Ba3AlSe4Cl (Pnma): theory against experiment

Volume
- calculated, r2SCAN+rVV10: 30.34 Å³/atom
- expt.: 30.34 Å³/atom (296 K, diffraction)